crystal; symmetry; case; theory; remark; result; experiment
C4 Si3 Ta1; P3m1; +3% uniaxial strain along [11-20]; GFN1-xTB (tight binding); -; D(E) averaged from about 0.4 eV below to about 0.4 eV above E_F 0.260 states/eV per atom; -
Co1 Ge2 Ni1 Ti2; Pmn21; -1.2% biaxial strain in the (001) plane; DFT (r2SCAN); -; D(E) averaged from about 0.4 eV below to about 0.4 eV above E_F 0.673 states/eV per atom; -
Al1 Cr4 Cu1 S8; F-43m; at 8 GPa; DFT (PBEsol); -; "D(E) averaged from about 0.4 eV below to about 0.4 eV above E_F 0.208 states/eV per atom; spin polarization around the Fermi energy 23.17 %; max. atomic spin moment m_s 2.606 μ_B"; Al1 Cr4 Cu1 S8 (F-43m) at ambient pressure: ordered moment 2.2 μB (for Cr, 2 K, powder neutron diffraction)
Au1 Cu5 Sn6; P-3m1; +1.5% uniaxial strain along [0001]; DFT (PBEsol); -; "D(E) averaged from about 0.4 eV below to about 0.4 eV above E_F 0.324 states/eV per atom; E(ε) − E(0) 1.617 meV/atom; stress along the uniaxial loading direction (positive for tension) 1.978 GPa"; -
Fe2 Ga1; Cmmm; at 9 GPa; DFT (PBEsol); -; "D(E) averaged from about 0.4 eV below to about 0.4 eV above E_F 0.896 states/eV per atom; max. atomic spin moment m_s 1.810 μ_B"; -
Co7 Fe8 Ni1; P4/mmm; +2% biaxial strain in the (001) plane, other dimensions held; DFT (PBE); doubtful; "D(E) averaged from about 0.4 eV below to about 0.4 eV above E_F 0.812 states/eV per atom; spin polarization around the Fermi energy -62.79 %; E(ε) − E(0) 10.56 meV/atom"; -
Ge1 Ir3 La1 Si1; P-6m2; -; DFT (PBEsol); -; "D(E) averaged from about 0.4 eV below to about 0.4 eV above E_F 0.292 states/eV per atom; energy per atom referenced to the P6/mmm atomic arrangement 9.385 meV/atom"; -
Be2NiCdAl2; Pm; at 12 GPa; DFT (PBE); -; D(E) averaged from about 0.4 eV below to about 0.4 eV above E_F 0.357 states/eV per atom; -
Nb1 S4 Se4 Sn2 Zr1; P3m1; -; rev-vdW-DF2; -; D(E) averaged from about 0.4 eV below to about 0.4 eV above E_F 0.314 states/eV per atom; -
Ca1 Mg4 Mn1; P-6m2; -; revPBE; -; "D(E) averaged from about 0.4 eV below to about 0.4 eV above E_F 0.719 states/eV per atom; spin polarization around the Fermi energy -25.28 %; max. atomic spin moment m_s 4.467 μ_B"; -
Ge2 Sb1 V1; P3m1; -; DFT (LDA); -; D(E) averaged from about 0.4 eV below to about 0.4 eV above E_F 0.701 states/eV per atom; -
Au1 Ga1 Sb2 Te5; P-3m1; P-3m1 order with 33% unlike pairs; LAK; -; D(E) averaged from about 0.4 eV below to about 0.4 eV above E_F 0.371 states/eV per atom; -